Calculated properties

Q: What does PBEsol+SOC give for Ba (space group Im-3m) (at 6 GPa) (remark: doubtful)?
A: The mean carrier speed at the Fermi energy is 4.554 10⁵ m/s.

Task: estimate the LAK result for cubic SnAg2Y (space group Fm-3m, #225) (on the lattice of YPd2Sn) (remark: doubtful).
Answer: mean carrier speed at the Fermi energy 8.862 10⁵ m/s

Q: What does DFT (PBEsol) give for L12 Al3Y (space group Pm-3m, #221)?
A: The mean carrier speed at the Fermi energy is 7.886 10⁵ m/s, the isotropic shear modulus μ (Hill approximation) is 65.41 GPa, the VRH Young's modulus is 154.6 GPa, the C11 is 164.5 GPa, the C12 is 39.13 GPa and the C44 is 67.28 GPa.

Q: What does DFT (PBEsol) give for 1T-NbTe2 (space group P-3m1, #164) (remark: doubtful)?
A: The mean carrier speed at the Fermi energy is 4.578 10⁵ m/s.

Task: estimate the WC result for tetragonal SnCdSe2 (space group P-4m2, #115) (on the lattice of CdZnSe2).
Answer: mean carrier speed at the Fermi energy 3.748 10⁵ m/s

Task: estimate the DFT (r2SCAN) result for L12 MgAg3.
Answer: mean carrier speed at the Fermi energy 13.47 10⁵ m/s, polarization-averaged intraband plasma energy 8.980 eV and ρ_0λ averaged over transport directions 8.594 10⁻¹⁶ Ω m²

Task: estimate the AM05 result for β1-Ni3Si (at 6 GPa).
Answer: mean carrier speed at the Fermi energy 1.689 10⁵ m/s

Task: estimate the DFT (PBEsol) result for fcc Ag (+1.5% shear strain between [001] and [110]).
Answer: mean carrier speed at the Fermi energy 14.12 10⁵ m/s, polarization-averaged intraband plasma energy 9.197 eV, ρ_0λ averaged over transport directions 8.365 10⁻¹⁶ Ω m² and τ 0.407 GPa
Measurements on unstrained Ag (Fm-3m) find a plasma energy of 9.2 eV (Drude fit with constant interband permittivity).

Task: estimate the DFT (PBEsol) result for L12 TiPd3 (space group Pm-3m).
Answer: mean carrier speed at the Fermi energy 2.593 10⁵ m/s, polarization-averaged intraband plasma energy 2.626 eV and ρ_0λ averaged over transport directions 31.73 10⁻¹⁶ Ω m²

Q: What does DFT (PBEsol) give for hcp Zn (+2.4% biaxial strain in the (0001) plane) (remark: doubtful)?
A: The mean carrier speed at the Fermi energy is 12.18 10⁵ m/s.

Task: estimate the DFT (r2SCAN) result for hexagonal Cu2MoTi (space group P-6m2, #187) (on the lattice of TiTaCu2) (remark: doubtful).
Answer: mean carrier speed at the Fermi energy 2.645 10⁵ m/s

Q: What does RPBE give for cubic ReO3 (space group Pm-3m, #221)?
A: The mean carrier speed at the Fermi energy is 8.153 10⁵ m/s, the polarization-averaged intraband plasma energy is 5.556 eV and the ρ_0λ averaged over transport directions is 13.29 10⁻¹⁶ Ω m².
As measured, ReO3 (Pm-3m) has a plasma energy of 5.5 eV (by Drude analysis of optical data, on a bulk sample).

Task: estimate the DFT (PBE) result for hcp Zr (remark: doubtful).
Answer: mean carrier speed at the Fermi energy 2.964 10⁵ m/s

Q: What does DFT-LDA give for Ru2GeSi (space group P4/mmm)?
A: The mean carrier speed at the Fermi energy is 8.870 10⁵ m/s.

Task: estimate the DFT (r2SCAN) result for delta-TiH2 (space group Fm-3m) (+2% biaxial strain in the (001) plane) (remark: doubtful).
Answer: mean carrier speed at the Fermi energy 2.397 10⁵ m/s

Task: estimate the DFT (r2SCAN) result for hcp Mg (space group P63/mmc) (remark: doubtful).
Answer: mean carrier speed at the Fermi energy 9.213 10⁵ m/s

Q: What does DFT (PBEsol) give for B2 IrAl (space group Pm-3m) (at 6 GPa)?
A: The mean carrier speed at the Fermi energy is 4.083 10⁵ m/s, the polarization-averaged intraband plasma energy is 4.363 eV and the ρ_0λ averaged over transport directions is 23.47 10⁻¹⁶ Ω m².

Q: What does DFT (PBEsol) give for trigonal AlPtTi2 (space group P3m1, #156) (on the lattice of Ti2CuAl) (remark: doubtful)?
A: The mean carrier speed at the Fermi energy is 2.726 10⁵ m/s.

Task: estimate the DFT (PBE) result for WMo3 (space group P4/mmm).
Answer: mean carrier speed at the Fermi energy 4.717 10⁵ m/s

Q: What does DFT (r2SCAN) give for tetragonal CuRhTi2 (space group P4mm, #99)?
A: The mean carrier speed at the Fermi energy is 2.761 10⁵ m/s, the polarization-averaged intraband plasma energy is 3.678 eV, the ab-plane unscreened plasma frequency is 3.772 eV, the bare c-axis plasma frequency ω_p,c is 3.482 eV, the ρ_0λ averaged over transport directions is 12.10 10⁻¹⁶ Ω m² and the ρλ figure of merit for basal-plane transport is 11.53 10⁻¹⁶ Ω m².

Task: estimate the DFT (PBEsol) result for TiCoCu2 (space group P4mm).
Answer: mean carrier speed at the Fermi energy 2.680 10⁵ m/s, C11 201.5 GPa, C12 202.4 GPa, C13 127.1 GPa, C33 279.3 GPa and C44 68.77 GPa

Task: estimate the DFT (r2SCAN) result for AuCu3-type YIn3 (space group Pm-3m) (at 6 GPa) (remark: doubtful).
Answer: mean carrier speed at the Fermi energy 6.963 10⁵ m/s

Q: What does r2SCAN+SOC give for tetragonal ordered Ta0.5Nb0.5N (space group P4/mmm, #123) (on the lattice of TaNbC2) (remark: doubtful)?
A: The mean carrier speed at the Fermi energy is 8.013 10⁵ m/s.

Q: What does DFT-LDA give for nickeline (NiAs) (space group P6_3/mmc, #194) (+2% biaxial strain in the (0001) plane, other dimensions held) (remark: doubtful)?
A: The mean carrier speed at the Fermi energy is 5.206 10⁵ m/s.

Task: estimate the revTPSS result for hexagonal close-packed La (-2.25% biaxial strain in the (10-10) plane, other dimensions held) (remark: doubtful).
Answer: mean carrier speed at the Fermi energy 3.140 10⁵ m/s

Task: estimate the PBEsol+SOC result for B2 OsTi (space group Pm-3m, #221) (on the lattice of TiMo) (remark: doubtful).
Answer: mean carrier speed at the Fermi energy 5.639 10⁵ m/s